Computed values

tetragonal magnesium dihydride, external pressure of 7.5 GPa | PW91 | cell volume per atom 9.0 Å³/atom; vs expt.: MgH2 (P42/mnm) at ambient pressure: volume = 10.27 Å³/atom (diffraction)
diamond (carbon), external pressure of 4 GPa | LCBOP (force field) | cell volume per atom 5.6 Å³/atom; vs expt.: C (Fd-3m) at ambient pressure: volume = 5.67 Å³/atom (323 K, diffraction)
B2 RuSc [No. 221] | DFT (PBEsol) | cell volume per atom 15.9 Å³/atom; vs expt.: volume = 16.43 Å³/atom (diffraction)
L12 Ir₃Zr | PET-OMAD-S (machine-learned potential) | cell volume per atom 15.2 Å³/atom; vs expt.: volume = 15.29 Å³/atom (diffraction)
CuGaS₂ (copper thiogallate) [No. 166] | vdW-DF-cx | cell volume per atom 19.6 Å³/atom; vs expt.: CuGaS2 (I-42d): volume = 18.72 Å³/atom (diffraction)
perovskite KMgF3 [Pm-3m] | DFT (PBEsol) | cell volume per atom 12.7 Å³/atom; vs expt.: volume = 12.70 Å³/atom (diffraction)
face-centered tetragonal indium metal | DFT (PBE) | cell volume per atom 27.5 Å³/atom; vs expt.: volume = 26.14 Å³/atom (diffraction)
rock salt calcium monoselenide [No. 225] | DFT (PBEsol) | cell volume per atom 25.2 Å³/atom